Computed values

Formula	Symmetry	System	experimental value	Method	Remark	Formation energy from the elements [eV atom⁻¹]
TaNbCo4	R-3m	spins ferromagnetic	-	BLYP	doubtful: it includes the strain energy of another functional's geometry	-0.11
LiNiOS	P3m1	-	-	r²SCAN	doubtful: it includes the strain energy of another functional's geometry	-0.99
C49 ZrSi2	-	-	formation enthalpy = -159.41 kJ/mol (298 K)	r2SCAN+rVV10	doubtful: it includes the strain energy of another functional's geometry	-0.69
ordered Ta0.5Nb0.5WSi4	Cmm2	Cmm2 site ordering, fraction of unlike pairs = 25%	-	PBE	doubtful: it includes the strain energy of another functional's geometry	-0.38
CsRbPtCl3Br3	R3m	-	-	r²SCAN	-	-1.42
ZnB4Pb	Pmmm	-	-	PBEsol	-	0.61
ordered Mg0.5Zn0.5Se	Cm	-	-	PBEsol	-	-0.93
tungsten vanadium carbide WVC2	Pmm2	-	-	PET-OMat-S (machine-learned potential)	-	-0.19
Sc2GeSb2Se7	P-3m1	-	-	vdW-DF-C09	-	-0.89
palladium chromium oxide PdCrO2	C2/m	-	-	PBE	-	-1.39
4H-ZnS	P6_3mc	initial space group P63mc	ZnS (F-43m): formation enthalpy = -206.1 kJ/mol	PBEsol	-	-0.82
lithium tantalum oxide LiTaO3	P4/mbm	-	LiTaO3 (hexagonal, R3c): formation enthalpy = -1419.2 kJ/mol (298 K)	r²SCAN	-	-2.85
SnGe2SiO8	Pmmm	-	-	SevenNet-l3i5 (machine-learned potential)	-	-1.74
ordered HgS0.5Se0.5	P3m1	-	-	PBEsol	-	-0.19
Li4Au2SnPb intermetallic	R3m	-	-	PET-OMAD-S (machine-learned potential)	-	-0.48
RhAuCu2Zn4	Pmmm	-	-	SevenNet-l3i5 (machine-learned potential)	-	-0.22
SiSBr2	C2/m	-	-	PET-OMAD-S (machine-learned potential)	doubtful: it includes the strain energy of another functional's geometry	-0.16
Pb2CdS2Se	P-3m1	-	-	PET-OMat-S (machine-learned potential)	-	-0.52
lithium scandium oxide LiScO2	P4_12_12	-	-	r²SCAN	doubtful: it includes the strain energy of another functional's geometry	-3.09
iridium platinum silicide IrPtSi2	Pmc2_1	-	-	r²SCAN	doubtful: it includes the strain energy of another functional's geometry	-0.78
TaC	P63mc	started as P63mc (form 2)	TaC (Fm-3m): formation enthalpy = -142.7 kJ/mol (298.15 K)	PBEsol	-	-0.04
Ba2MgCl6	P-3m1	-	-	PBE	-	-2.25
ordered Sn0.75Si0.25	P3m1	-	-	RPBE	-	0.14
GaSbI	P-3m1	-	-	PBE+D3(BJ)	-	-0.15
Ga6P5As	C222	-	-	PBEsol	-	-0.39
sodium nickel chromium oxide Na2NiCr3O8	R-3m	-	-	PBE+U	-	-1.91
tantalum vanadium oxide TaVO4	P2/m	-	-	PBE	not the ground state	-2.56
calcium titanium manganese oxide Ca2TiMnO6	P4/mmm	-	-	r²SCAN	not the ground state; doubtful: it includes the strain energy of another functional's geometry	-2.99
tungsten molybdenum chromium nitride WMo2CrN4	P-3m1	-	-	SevenNet-0 (machine-learned potential)	-	-0.42
barium zirconium ruthenium oxide Ba3ZrRu2O9	P-3m1	-	-	PBEsol	doubtful: it includes the strain energy of another functional's geometry	-2.39
GaVC2	R3m	-	-	PET-MAD-S 1.6 (machine-learned potential)	-	0.26
ordered Ge1.5Sn1.5N4	Cc	-	-	PBE	-	0.20